tetragonal nickel tantalum oxide (NiTa<sub>2</sub>O<sub>6</sub>) (P4<sub>2</sub>/mnm), opposite spins on successive (001) layers; DFT (LDA); theoretical direct gap E<sub>g</sub>,dir: 0.625 eV
CdZrO3 (R3c); B3LYP; theoretical direct gap E<sub>g</sub>,dir: 4.651 eV
Ba2TiSnO6 (P4/mmm), +4.5% uniaxial strain along [110], other dimensions held; DFT-PBEsol; theoretical direct gap E<sub>g</sub>,dir: 1.765 eV
SnCl4 (P2/c); r²SCANh; theoretical direct gap E<sub>g</sub>,dir: 3.552 eV
monoclinic Zn<sub>4</sub>S<sub>3</sub>O (Cm), biaxial ε<sub>∥</sub> = +1.2%, (010) plane; HSE06@PBE; theoretical direct gap E<sub>g</sub>,dir: 1.738 eV
Y2ScInN4 (C2/m); DFT-PBE; theoretical direct gap E<sub>g</sub>,dir: 1.448 eV
Ta2O5 (I4/mmm), at 4 GPa; HSE06@PBE; theoretical direct gap E<sub>g</sub>,dir: 3.536 eV [experiment: Ta2O5 (Amm2) at ambient pressure: band gap = 4.0 eV (powder, diffuse reflectance)]
trigonal Ga<sub>4</sub>Al<sub>4</sub>P<sub>7</sub>As (P3m1), uniaxial [0001] strain of -0.5%; PBE+D3; theoretical direct gap E<sub>g</sub>,dir: 1.260 eV
hexagonal SiGe (P6<sub>3</sub>/mmc), uniaxial [11-20] strain of +1.2%; LAK; theoretical direct gap E<sub>g</sub>,dir: 1.202 eV
monoclinic La<sub>2</sub>Cl<sub>3</sub>Br<sub>3</sub> (Pm), applied [010]–[001] shear of +3.6%; PBE0; theoretical direct gap E<sub>g</sub>,dir: 5.677 eV
Mg3ZnO4 (Pm-3m), -4.5% uniaxial strain along [111]; HSE06@PBE; theoretical direct gap E<sub>g</sub>,dir: 4.823 eV
Zn4S3Te (Cm); TASK; theoretical direct gap E<sub>g</sub>,dir: 2.336 eV
monoclinic SnGe<sub>3</sub>Si<sub>2</sub>N<sub>8</sub> (Pm); GLLB-SC; theoretical direct gap E<sub>g</sub>,dir: 3.607 eV
trigonal GeBi<sub>2</sub>Sb<sub>2</sub>Te<sub>7</sub> (P3m1); DFT-PBEsol; theoretical direct gap E<sub>g</sub>,dir: 0.288 eV
rhombohedral gallium aluminum nitride (Ga<sub>4</sub>AlN<sub>5</sub>) (R-3m); DFT-r2SCAN; theoretical direct gap E<sub>g</sub>,dir: 2.193 eV [experiment: Al0.2Ga0.8N (alloy, wurtzite, P63mc): band gap = 3.88 eV (film, 295 K, optical transmission)]
α-PbF<sub>2</sub> (Pnma); DFT-HSE06; theoretical direct gap E<sub>g</sub>,dir: 5.864 eV [experiment: PbF2 (CaF2 type, Fm-3m): band gap = 5.0 eV (approximate)]